DFT results

DFT-PBEsol predicts that V2Mn3Al [P4/mmm, tetragonal] has a magnetization M of 0.28 μB per atom.

DFT-r2SCAN predicts that CaGe [Cmcm, orthorhombic] (-1.5% biaxial strain in the (001) plane) has a cell parameter a of 4.487 Å, a b of 10.61 Å, a lattice parameter c of 4.044 Å, a ρ of 3.888 g/cm3, an average nearest-neighbor distance ⟨d_NN⟩ of 2.821 Å and a minimum first-shell distance around Ge of 2.583 Å. Measurements on CaGe (Cmcm) find a = 4.57, b = 10.832, c = 3.998 Å (single crystal, 200 K, single-crystal X-ray diffraction, on the paper's own axes).

PET-OMat-S (machine-learned potential) gives NbAlCo4 [F-43m, cubic] (remark: without LO-TO splitting) a highest optical phonon frequency at Γ of 386 1/cm.

DFT (LDA) predicts that 1T-niobium(IV) selenide has an electronic density of states near the Fermi level (within about 0.2 eV) of 0.640 states/eV per atom and an average Fermi velocity of 4.343 10⁵ m/s.